First-principles data

rhombohedral K1 O2 Sm1 [No. 166] (+0.75% axial strain in the [11-20] direction) was studied in HSE06 hybrid DFT, where its maximum site-projected spin moment equals 4.913 μB. trigonal Ag2 Ba1 Mg1 O8 V2 [No. 147] (-1.6% axial strain in the [0001] direction) was studied in r2SCAN meta-GGA, where its volume equals 13.4 A^3/atom. monoclinic Co2 Nb3 Si4 Ta1 [No. 8] was studied in PET-OMat-S (machine-learned potential), where its B0 equals 205 GPa. Within MACE-MPA-0 (machine-learned potential), rhombohedral Cd1 Hg2 Te4 Zn1 [No. 160] is found to have a stiffness matrix element C44 of 12.04 GPa, a νH of 0.327, a polycrystalline longitudinal sound velocity of 2.925 km s⁻¹, an aggregate shear-wave velocity VS of 1.483 km s⁻¹ and a Debye temperature ΘD from the average sound velocity of 151.1 K. As measured, C5H6N2O4 (P-1) at ambient pressure has a volume of 9.88 Å³/atom (293 K, diffraction). Within r2SCAN+D3(BJ), C5H6N2O4 [P-1] (at 1.5 GPa) is found to have a volume of 8.5 A^3/atom. Within HSE06 hybrid DFT, MnNi5Ga6 [Immm] (-1% biaxial strain in the (001) plane) (remark: not the ground state; doubtful: it relaxed to a cell whose proportions differ from the given one's by over 8%) is found to have a net magnetic moment μ of 0.37 μB/atom. Within DFT-LDA, hexagonal Cu1 Ni1 Pd1 Si3 Y3 [No. 174] ((0001) in-plane biaxial strain of -2.4%) is found to have a calculated band-gap energy of 0.00 eV. Within DFT (PBEsol), trigonal Mg2 Nb1 O3 [No. 164] is found to have a density of states within about 0.2 eV of the Fermi energy of 0.164 states/eV per atom.